DFT results

A (001)-oriented surface of monoclinic ordered Ge₀.₈₇₅Si₀.₁₂₅ [C2/m, No. 12] (8.0 Å layer with hydrogen surface passivation) was studied in DFT-PBEsol, where its distance between the film's outermost nuclei other than H equals 5.908 Å and its shortest distance between two atoms other than H equals 2.388 Å.
Within DFT (LDA), cubic ordered Al₀.₇₅Ga₀.₂₅P [P-43m, No. 215] is found to have a volume of 19.9 Å³ per atom.
Within DFT-r2SCAN, a neutral V_{S} center in a sheet of TaS₂ (supercell of 36 atoms, under tantalum-rich conditions) (remark: doubtful) is found to have a formation energy of 0.27 eV.
Within HSE06@PBE, wurtzite CdS [P63mc] is found to have a calculated band gap of 2.04 eV. When it is measured, the band gap is 2.58 eV (at 1.3 K).
An ultrathin sheet of monoclinic Ta₂PdSe₆ [C2/m, No. 12] (number of layers: 1) was studied in DFT-PBE, where its density of states at the Fermi level equals 0.183 states/eV per atom.
An ultrathin sheet of NbWTe₂Se₂ was studied in DFT-PBEsol, where its work function equals 4.99 eV.
Within DFT (LDA), monoclinic GeAs [C2/m, No. 12] (remark: doubtful: the gap is so narrow that the bands may be inverted) is found to have a hole mass (harmonic mean over directions) of 0.237 m_e.
orthorhombic ordered PdGe₀.₅Si₀.₅ [Pmma, No. 51] was studied in DFT-PBE, where its density of states within about 0.2 eV of the Fermi level equals 0.244 states/eV per atom.
Within DFT-r2SCAN, a neutral V_{Te} center (site 1 of 3) in monoclinic Cd₂Zn₄S₃Te₃ [Cm, No. 8] (36-atom simulation cell) is found to have a mean outward shift of the defect site's first shell of neighbours of -0.079 Å and a largest shift of a host atom of 1.183 Å.
Within DFT-PBEsol, a (11-20)-oriented surface of rhombohedral Mg₂CdZn₂S₅ [R3m, No. 160] (5.9 Å thick film) is found to have a mean distance to the nearest neighbour of 2.327 Å, a distance between the film's outermost nuclei of 4.374 Å and a shortest distance between two atoms of 2.242 Å.
Within rev-vdW-DF2, a sheet of AuBr [P42/ncm] (2 layers) is found to have an ionization potential of 5.48 eV.
cubic CsRbGeF₆ [F-43m, No. 216] was studied in DFT-PBEsol (remark: doubtful: it includes the strain energy of another functional's geometry), where its formation energy equals -2.79 eV per atom.
A (001)-oriented surface of cubic MnTe₂ [Pa-3, No. 205] (6.4 Å thick film) was studied in PET-OMat-S (machine-learned potential), where its surface energy equals 0.35 J/m².
Within DFT-PBEsol, monoclinic Na₂CuF₄ [P2₁/c, No. 14] is found to have a formation energy of -2.22 eV per atom.
monoclinic Si₆C₃SnGe₂ [Cm, No. 8] was studied in PBE+D3 (remark: doubtful: it includes the strain energy of another functional's geometry), where its energy of mixing from Si2CSn and Si2CGe in the R3m structure equals -3.334 meV/atom.
Ni6CuAg2In3 [P-6m2] was studied in PET-OMat-S (machine-learned potential), where its formation energy equals 0.08 eV per atom.
Within DFT-PBEsol, Na2BrCl [P4/mmm] is found to have a static dielectric constant of 7.0.
Within DFT-PBEsol, the (110) surface of FeCo2Si [Fm-3m] (3.9 Å film) is found to have a surface energy of 2.29 J/m².
A (11-20)-oriented surface of rhombohedral TiWCP [R3m, No. 160] (7.8 Å thick film) was studied in DFT-PBEsol, where its work function equals 4.39 eV.
A (010)-oriented surface of orthorhombic MgZn₂O₃ [Imm2, No. 44] (14.7 Å thick film) was studied in DFT-PBE, where its ionization potential equals 6.12 eV.
Within DFT-PBEsol, an ultrathin sheet of GeBiSbTe₄ is found to have a formation energy of -0.10 eV per atom.
tetragonal TiTaRu₂ [P4/mmm, No. 123] was studied in DFT-PBEsol, where its lattice constant a equals 3.064 Å, its lattice constant c equals 6.300 Å, its density equals 12.10 g/cm³, its mean distance to the nearest neighbour equals 2.660 Å and its shortest distance between two atoms equals 2.641 Å.
Within DFT-PBEsol, a (100)-oriented surface of orthorhombic TaVP₂ [Imm2, No. 44] (8.0 Å thick film) is found to have a surface energy of 3.03 J/m².
A (110)-oriented surface of orthorhombic ordered Ge₀.₅Si₀.₅O₂ [C222₁, No. 20] (15.2 Å thick film) was studied in HSE06@PBE, where its calculated smallest direct gap equals 6.042 eV.